First-principles data

compound & symmetry & system & theory & remark & result & experiment \\
\hline
Sr₂AgHgBi₂ & P3m1 & (0001)-plane biaxial strain: +1.5%, cell clamped out of plane & GGA-PBEsol & - & mean density of states in a window of roughly ±0.4 eV centred on E_F 0.324 states/eV per atom; energy relative to the unstrained structure 4.752 meV/atom; mean biaxial stress (tension positive) 1.538 GPa & - \\
NaScAg₂Cl₆ & R3 & pressure: 6 GPa & HSE & - & relative volume change -13.51 % & - \\
Rb2GeBr3Cl2I & P1 & Cm order with 40% unlike pairs & PBE0 & - & E_onset (α = 10 μm⁻¹) 3.157 eV; R(589 nm) 12.29 %; real refractive index (589 nm) 2.080; extinction coefficient κ (λ = 589 nm) 0.006; real refractive index (193 nm) 2.647; extinction coefficient κ (λ = 193 nm) 0.262 & - \\
Ca2MnS3 & C2/m & at 2 GPa & GGA-PBEsol & - & average volume per atom 19.6 Å^3/atom & - \\
Co₂PdSi₂ & P3m1 & - & PET-OMat-S (machine-learned potential) & - & E_form -0.13 eV per atom & - \\
GaTaO4 & Cmmm & - & RS-DDH+SOC & - & calculated energy band gap 4.16 eV & GaTaO4 (P2/c): band gap = 4.61 eV (powder, diffuse reflectance) \\
Fe₅BiSe₄ & Immm & - & GGA-PBEsol & not the ground state; doubtful: it relaxed to a cell whose proportions differ from the given one's by over 8% & average volume per atom 16.5 Å^3/atom & - \\
SrPbSn₂O₆ & I4̄2m & (100)-plane biaxial strain: +3% & HSE & - & unit-cell parameter c 8.483 Å; mass density 7.561 g/cm3; average nearest-neighbor distance ⟨d_NN⟩ 2.184 Å; shortest Sn nearest-neighbour distance 2.049 Å; longest Sn–neighbour distance in the first coordination sphere 2.122 Å; out-of-plane strain normal to (100) -2.399 % & - \\
Cs₂BaZn₂S₄ & C2/m & at the lattice parameters of Cs₂BaZn₂Se₄ & DD-RSH-CAM & - & calculated energy band gap 4.01 eV & - \\
CsNa₂Cl₃ & P3̄m1 & - & GGA-PBEsol & - & elastic modulus C13 15.93 GPa; elastic modulus C33 37.23 GPa; elastic modulus C44 15.70 GPa; Poisson's ratio (Hill) 0.276; longitudinal acoustic velocity (polycrystalline average) 3.496 km s⁻¹; polycrystalline transverse sound velocity 1.944 km s⁻¹ & - \\
Ni2CuAl & P4/mmm & - & mBEEF & - & average volume per atom 11.1 Å^3/atom & - \\
Ba₂LaAcO₄Br₂ & Amm2 & - & B3LYP & - & calculated energy band gap 4.75 eV & - \\
CaCe₂O₄ & Fd3̄m & - & MACE-MPA-0+D3(BJ) (machine-learned potential) & - & shear modulus (VRH average) 27.71 GPa; VRH-averaged elastic modulus E 75.91 GPa; elastic modulus C11 129.4 GPa; elastic modulus C12 80.90 GPa; elastic modulus C44 30.28 GPa; Poisson's ratio (Hill) 0.370 & - \\
SiO₂ & P2₁ & shear strain of +4.5% between the [100] and [010] directions & HSE & - & calculated energy band gap 7.37 eV & unstrained SiO2 (quartz, P3121): band gap = 9.0 eV (approximate) \\
FePt3Pd12 & P4/mmm & on the lattice of FePt3Ni12 & GGA-PBEsol & doubtful & net magnetic moment μ 0.26 Bohr magnetons per atom & - \\
Mg₂Co₂Ga₃ & C2/m & - & r²SCAN & - & unit-cell edge length a 9.360 Å; unit-cell parameter b 3.726 Å; unit-cell parameter c 6.635 Å; mass density 5.888 g/cm3; average nearest-neighbor distance ⟨d_NN⟩ 2.446 Å; ∠(a, c) of the conventional cell 113.7 ° & - \\
Fe₆Co & R3̄m & - & MACE-MPA-0 (machine-learned potential) & - & E_form -0.02 eV per atom & - \\
Mg3Hg2Se5 & I-4m2 & +1.5% biaxial strain in the (001) plane, other dimensions held & MACE-MPA-0 (machine-learned potential) & - & energy relative to the unstrained structure 3.459 meV/atom; mean biaxial stress (tension positive) 1.248 GPa & - \\
TiTaNiSi3 & Amm2 & - & r²SCAN & - & E_form -0.40 eV per atom & - \\
LuSbO₃ & R3m & - & HSE & - & E_form -2.44 eV per atom & - \\
C₅H₉NO₆S & P1̄ & uniaxially strained by +1.5% along [001] & PET-OMAD-S+D3(BJ) (machine-learned potential) & - & average volume per atom 9.4 Å^3/atom & unstrained C5H9NO6S (P-1): volume = 10.08 Å³/atom (295 K, diffraction) \\
Ni₂CuSn₂ & P3m1 & - & r²SCAN & - & mass density 8.835 g/cm3; average nearest-neighbor distance ⟨d_NN⟩ 2.512 Å; unit-cell edge length a 4.202 Å; unit-cell parameter c 5.143 Å; mean distance between the copper site and the 11 closest atoms 2.741 Å & - \\
Au₃Cu & Pmmn & - & r²SCAN & - & incompressibility 152 GPa & - \\
Ti₃HfC₄ & Cmmm & (001)-plane biaxial strain: -2% & r²SCAN & doubtful & energy relative to the unstrained structure 16.16 meV/atom & - \\